{"compound": "ZnSn₂O₃", "space_group": "P4/nmm, No. 129", "method": "LDA", "average volume per atom [Å³ per atom]": 16}
{"compound": "IrPd₃", "space_group": "P-6m2, No. 187", "method": "LDA", "average volume per atom [Å³ per atom]": 14}
{"compound": "body-centered cubic Ru", "expt.": "Ru (P63/mmc): volume = 13.57 Å³/atom (diffraction)", "method": "PBE", "average volume per atom [Å³ per atom]": 14}
{"compound": "NbTiCSi", "space_group": "P4/mmm, No. 123", "method": "PBE", "average volume per atom [Å³ per atom]": 14}
{"compound": "In2Al3NP4", "space_group": "Cm", "system": "-1% biaxial strain in the (010) plane", "method": "GFN1-xTB (tight binding)", "average volume per atom [Å³ per atom]": 21}
{"compound": "ordered Sn₀.₅Ge₀.₂₅Si₀.₂₅", "space_group": "R3m, No. 160", "system": "uniaxial strain ε = -2% along [0001]", "method": "LDA", "average volume per atom [Å³ per atom]": 27}
{"compound": "Ga₆AsSb₅", "space_group": "Cm, No. 8", "system": "-0.5% equibiaxial strain in (001)", "method": "PET-MAD-S 1.6 (machine-learned potential)", "average volume per atom [Å³ per atom]": 28}
{"compound": "rock-salt PbSe", "space_group": "Fm-3m, No. 225", "expt.": "volume = 28.45 Å³/atom (120 K, diffraction)", "method": "r2SCAN", "average volume per atom [Å³ per atom]": 29}
{"compound": "TaZr₂W₄Al", "space_group": "P4/mmm, No. 123", "method": "r2SCAN", "average volume per atom [Å³ per atom]": 17}
{"compound": "Ba2ZrTiO6", "space_group": "P4/mmm", "system": "at 12 GPa", "method": "PET-OMAD-S (machine-learned potential)", "average volume per atom [Å³ per atom]": 13}
{"compound": "AlB₃N₂As₂", "space_group": "Cm, No. 8", "method": "PET-MAD-S 1.6 (machine-learned potential)", "average volume per atom [Å³ per atom]": 11}
{"compound": "3C-SiC", "space_group": "F-43m, No. 216", "expt.": "volume = 10.35 Å³/atom (diffraction)", "method": "PBEsol", "average volume per atom [Å³ per atom]": 10}